Computed values

Within r²SCAN, orthorhombic LaCoNiAs₂ (F222) (remark: doubtful: it relaxed to a cell whose proportions differ from the given one's by over 8%) is found to have a magnetic moment of 0.35 μB/atom.

tetragonal FeCuN (P4/nmm) was studied in BEEF-vdW, where its magnetic moment equals 0.72 μB/atom.

Within r2SCAN+rVV10, hexagonal manganese diselenide (MnSe₂) (P6₃/mmc) (on the lattice of VSe2) is found to have a magnetic moment of 1.00 μB/atom. Experiment gives MnSe2 (P-3m1) a saturation moment per atom of 1.3 μB (monolayer, film, approximate, MBE-grown on GaSe-seeded GaAs).

Within r2SCAN+rVV10, tetragonal MnCd₃Se₄ (P4̄2m) is found to have a magnetic moment of 0.00 μB/atom.

Within GGA-PBEsol, tetragonal Ag₂CoSnS₄ (I4̄2m) (+1.6% biaxial strain in the (100) plane) is found to have a magnetic moment of 0.00 μB/atom.

Within HSE, L10 CoFe (P4/mmm) is found to have a magnetic moment of 0.91 μB/atom. Experimentally, CoFe (Pm-3m) has a saturation moment per atom of 2.42 μB (ordered alloy).

Within WC, CrGa (Cmcm) is found to have a magnetic moment of 0.40 μB/atom.

Zn5NiO6 (C2/m) was studied in OFR2, where its magnetic moment equals 0.17 μB/atom.

cubic EuMgZnAl (F4̄3m) (at 1.5 GPa) was studied in mBEEF, where its magnetic moment equals 1.76 μB/atom.

Within r2SCAN+rVV10, MgScCo4 (F-43m) is found to have a magnetic moment of 0.94 μB/atom.

tetragonal perovskite SRO (I4/mcm) (+0.5% biaxial strain in the (110) plane) was studied in WC, where its magnetic moment equals 0.32 μB/atom. When unstrained SrRuO3 (orthorhombic) is measured, the saturation moment per atom is 0.28 μB (low temperature).

Within r2SCAN+rVV10, L10 FePt (P4/mmm) (+3% uniaxial strain along [100], other dimensions held) is found to have a magnetic moment of 1.80 μB/atom. When unstrained FePt (P4/mmm) is measured, the net moment is 1.7 μB/atom.